Simulation summary

[r²SCAN] Sr(N3)2 (strontium diazide) (Fddd): cell volume per atom = 14.9 Å3/atom
[BLYP] LuPrSe3 (Cmcm) (remark: 4f levels left out): calculated electronic band gap = 0.69 eV [experimental value: band gap 1.56 eV (powder, diffuse reflectance)]
[OFR2] beta-GaS (P63/mmc): calculated electronic band gap = 1.89 eV [experimental value: band gap 2.59 eV (beta polytype, hexagonal, 77 K)]
[PBEsol] TlHgCl3 (Pnma): cell volume per atom = 27.3 Å3/atom
[r²SCAN0] BaCuFTe (P4/nmm): calculated direct band gap = 2.87 eV [experimental value: band gap 2.3 eV (P4/nmm, 298 K, bulk)]
[r²SCAN] Cl5Pb2Rb (P2_1/c): cell length a = 9.016 Å, lattice parameter b = 8.065 Å, c = 12.620 Å, β = 90.17 °
[LDA] TiN (titanium(III) nitride): isotropic shear modulus = 214 GPa, E_iso = 525 GPa, isotropic Poisson ratio ν = 0.228, C11 = 696 GPa, C12 = 135 GPa, C13 = 135 GPa [experimental value: shear modulus 173 GPa (Brillouin scattering), Young's modulus 440 GPa, Poisson's ratio 0.19 (polycrystal, 298 K), C11 631 GPa (cubic), C12 165 GPa (cubic)]
[rVV10] Na2SiO3 (Cmc21): cell length a = 10.568 Å, lattice parameter b = 6.102 Å, c = 4.847 Å [experimental value: a = 10.43, b = 6.02, c = 4.81 Å (diffraction, on the paper's own axes)]
[AM05] α-samarium metal: longitudinal elastic wave velocity = 3.01 km s⁻¹, transverse speed of sound = 1.77 km s⁻¹, Debye temperature (ΘD) = 183 K [experimental value: longitudinal speed of sound 2.89 km/s, transverse speed of sound 1.618 km/s (293 K), Debye temperature 147 K (calorimetric)]
[r²SCAN-L] HgTe (F-43m): cell volume per atom = 36.3 Å3/atom [experimental value: volume 34.01 Å³/atom (diffraction)]
[r²SCAN-L] AlAs (aluminium arsenide): ωTO(Γ) = 354 cm^-1 [experimental value: zone-centre TO phonon 364 cm⁻¹ (300 K)]
[r²SCAN0] AuCl3 (auric chloride) (P2_1/c): cell volume per atom = 28.4 Å3/atom [experimental value: volume 26.81 Å³/atom (diffraction)]
[RPBE] barringerite (diiron phosphide): heat of formation = -0.41 eV atom⁻¹ [experimental value: formation enthalpy -160.2 kJ/mol (298 K)]
[BEEF-vdW, with its ensemble's spread] D024 Pd3Ti: heat of formation = -0.60 eV atom⁻¹ [experimental value: formation enthalpy -0.6737 eV/atom (powder, direct synthesis calorimetry)]
[PBE0] Cs3Nb2AsSe11 (Cc): calculated electronic band gap = 2.70 eV
[vdW-DF-cx] millerite (nickel sulphide) (R3m): cell volume per atom = 13.4 Å3/atom [experimental value: volume 14.02 Å³/atom (diffraction)]
[HSE06] brannerite-type magnesium metavanadate (C2/m) (remark: it relaxed far from the starting structure): cell length a = 9.939 Å, lattice parameter b = 3.499 Å, c = 6.932 Å, β = 98.66 ° [experimental value: a = 9.296, b = 3.5, c = 6.741 Å (monoclinic brannerite-type, powder XRD, on the paper's own axes)]
[r²SCAN+D4] defect chalcopyrite mercury gallium sulfide: cell length a = 5.553 Å, c = 10.199 Å [experimental value: a = 5.507, c = 10.23 Å (tetragonal)]
[r²SCANh] Co2TiGa (Fm-3m) (remark: in its own antiferromagnetic order): net magnetization = 0.00 μB per atom [experimental value: saturation moment per atom 0.2 μB (L2_1)]
[rev-vdW-DF2] InP (indium monophosphide) (remark: without LO-TO splitting): top zone-centre optical mode = 290 cm^-1 [experimental value: highest zone-centre phonon 302 cm⁻¹ (zinc blende, confocal micro-Raman)]
[MS2] OsO2 (P42/mnm): calculated electronic band gap = 0.00 eV
[HSE06, corrected for spin-orbit coupling] L12 AuCu3 (Pm-3m): heat of formation = -0.08 eV atom⁻¹ [experimental value: formation enthalpy -29 kJ/mol (320 K)]
[vdW-DF3-opt2] Fe2Mo3O8 (P6_3mc): cell length a = 5.785 Å, c = 9.821 Å [experimental value: a = 5.782, c = 10.053 Å (kamiokite)]
[r²SCAN] foordite (tin niobate): heat of formation = -2.59 eV atom⁻¹